Calculated properties

TiBe12 [I4/mmm] | LAK | heat of formation -0.15 eV/atom
AlB2-type MnB2 [P6/mmm] | SCAN | atomic volume 7.8 Å3/atom [experimental value: volume = 7.92 Å³/atom (diffraction)]
rhombohedral CrBr3 | r2SCAN+D4 | heat of formation -1.09 eV/atom [experimental value: formation enthalpy = -432.6 kJ/mol (298.15 K)]
CeSn3 [Pm-3m] | r2SCANh | heat of formation -0.57 eV/atom [experimental value: formation enthalpy = -234.4 kJ/mol (powder, direct calorimetry)]
K2FeGe3Se8 [P21] | GGA-PBE | heat of formation -0.54 eV/atom
GdAgGe [P-62m] | BLYP | atomic volume 22.9 Å3/atom [experimental value: volume = 20.92 Å³/atom (diffraction)]
KNb3O8 [Cmcm] | SCAN | atomic volume 15.0 Å3/atom [experimental value: volume = 14.91 Å³/atom (diffraction)]
monoclinic GeP, structure from r2SCAN with the rVV10 vdW correction | QSGW with the vertex | theoretical direct gap Eg^dir 1.41 eV [experimental value: band gap = 0.9 eV]
Hf3Si2 [P4/mbm] | BLYP | atomic volume 18.8 Å3/atom
SrGa2O4 [P21/c] | BLYP | static εr 11.4 [experimental value: static permittivity = 9.2 (ceramic, microwave frequency, sintered at 1275 C)]
half-Heusler TiNiSn [F-43m] | HSE | theoretical direct gap Eg^dir 1.60 eV
γ-Ag2WO4 [Fd-3m], at the r²SCAN equilibrium geometry | B3LYP | theoretical bandgap energy 3.67 eV [experimental value: band gap = 3.21 eV (powder, diffuse reflectance)]
KBH4 [P42/nmc] | MS2 | theoretical direct gap Eg^dir 6.70 eV
Ca4GdO(BO3)3 [Cm] | vdW-DF-cx | orientation-averaged shear modulus G 40.6 GPa | tensile modulus (isotropic) 108 GPa | isotropic transverse contraction ratio 0.327 | elastic stiffness c11 167 GPa | elastic stiffness c12 66.6 GPa | elastic stiffness c13 83.2 GPa
AuTeI [P21/c] | HSEsol | heat of formation -0.14 eV/atom
AlB2-type ZrB2 [P6/mmm] | revPBE+D3 | length of lattice vector a 3.132 Å | lattice parameter c 3.495 Å [experimental value: a = 3.167, c = 3.531 Å (AlB2-type hexagonal (C32), ceramic, X-ray diffraction)]
V [Im-3m] | vdW-DF2 | bulk modulus K 168 GPa [experimental value: bulk modulus = 162 GPa]
Cr2GaC [P63/mmc] | optB86b-vdW | length of lattice vector a 2.862 Å | lattice parameter c 12.424 Å [experimental value: a = 2.88, c = 12.61 Å (MAX phase)]
TaPt3 [P21/m] | r2SCAN+D4 | atomic volume 15.5 Å3/atom [experimental value: volume = 15.35 Å³/atom (diffraction)]
sapphire (Al2O3) | HSE06+D3 | elastic stiffness c33 518 GPa | elastic stiffness c44 160 GPa | elastic stiffness c66 174 GPa [experimental value: C33 = 501 GPa (trigonal), C44 = 148 GPa (α (corundum), single crystal), C66 = 170.5 GPa (corundum, single crystal)]
SrAl2O4 [P21] | r2SCAN+rVV10 | theoretical bandgap energy 4.89 eV [experimental value: band gap = 6.5 eV]
2-MnP4 | HSEsol | atomic volume 13.9 Å3/atom [experimental value: volume = 14.61 Å³/atom (diffraction)]
rutile TiO2 [P42/mnm] | optB88-vdW | orientation-averaged shear modulus G 109 GPa | tensile modulus (isotropic) 280 GPa | isotropic transverse contraction ratio 0.286 | elastic stiffness c11 267 GPa | elastic stiffness c12 189 GPa | elastic stiffness c13 154 GPa [experimental value: shear modulus = 112.4 GPa (rutile, ultrasonic), Young's modulus = 293 GPa (rutile), Poisson's ratio = 0.27 (rutile), C11 = 271.43 GPa (rutile, single crystal, 298 K), C12 = 176 GPa (rutile, single crystal, 293 K), C13 = 149.57 GPa (rutile, single crystal, 298 K)]
Pb2NbO2(SeO3)2Cl [P21] | r²SCAN | length of lattice vector a 8.652 Å | unit-cell parameter b 5.428 Å | lattice parameter c 10.801 Å | lattice parameter β 112.27 degrees